Simulation summary

| compound | symmetry | case | functional | remark | result | experimental value |
|---|---|---|---|---|---|---|
| GeS2Sb2Te2 | R3m, rhombohedral | 2D sheet, 1-layer-thick film | PBEsol | doubtful: it includes the strain energy of another functional's geometry | E_form -0.10 eV atom⁻¹ | - |
| InKP2S7 | C2, monoclinic | neutral sulfur vacancy (VS) (site 4 of 4), relative to the pure elements, supercell of 33 atoms | PBE | - | defect formation enthalpy ΔHf 0.56 eV | - |
| MgN2Sn | R3m, rhombohedral | - | HSE06 | - | computed direct gap Eg,dir 0.704 eV | MgN2Sn (alloy, Fm-3m): band gap = 2.3 eV |
| O12Se4SnTi | P-1, triclinic | - | B3LYP | - | computed band gap Eg 4.36 eV | - |
| SSb2Te2 | R3m, rhombohedral | 2D sheet, 1-layer-thick film | PBEsol+D3(BJ) | - | computed band gap Eg 0.88 eV | - |
| rock-salt NTi(001) surface | Fm-3m, cubic | 12.8 Å thin film | PBE | - | E_surf 1.23 J m-2 | - |
| CdLi6Tl5 | P3m1, trigonal | substitutional aluminum impurity at the lithium site (AlLi) (site 6 of 6), 16.7% Al doping | WC | - | DOS near EF (about ±0.4 eV) 0.334 states/eV per atom | - |
| C5Hf2NbTi2 | Imm2, orthorhombic | - | PBEsol | - | volume per atom 11.1 A^3/atom | - |
| Ta2NbC3 | P-62m | - | PBEsol | - | DOS near EF (about ±0.2 eV) 0.601 states/eV per atom | - |
| O4Pb3Sn | Pm, monoclinic | 2D sheet, thickness of 2 layers | PBE+D3(BJ) | - | cleavage energy 0.48 J m-2 | - |
| C | - | substitutional phosphorus atom (PC) in a sheet, 1 out of 32 | r2SCAN+D3(BJ) | - | CBM depth below vacuum 4.06 eV | - |
| LiPSe3TeZn | P1, triclinic | - | PBEsol | - | average distance between Se and its 3 nearest neighbours 2.407 Å | - |
| ZrHfTi2O8 | P2 | - | MACE-MPA-0 (machine-learned potential) | - | E_mix (ref. ZrTi3O8 and ZrHf3O8, both C222) 2.770 meV per atom | - |
| BS3Tl(010) surface | P21/c, monoclinic | 11.8 Å thin film | r²SCAN | - | E_surf 0.09 J m-2 | - |
| O2Zr | Ccce, orthorhombic | substitutional fluorine impurity at the oxygen site (FO), 25% F doping, +1.5% biaxial strain in the (110) plane | LDA | doubtful | total spin magnetic moment of the cell 0.000 μB; maximum local spin moment 0.000 μB | - |
| O2Si | C2, monoclinic | substitutional antimony impurity at the silicon site (SbSi) (site 3 of 3), 1 out of 8 | r²SCAN | - | computed largest energy gap near the Fermi level 2.847 eV; computed energy gap between occupied and unoccupied states 1.218 eV | undoped O2Si (amorphous, fused silica): band gap = 9.0 eV (298 K) |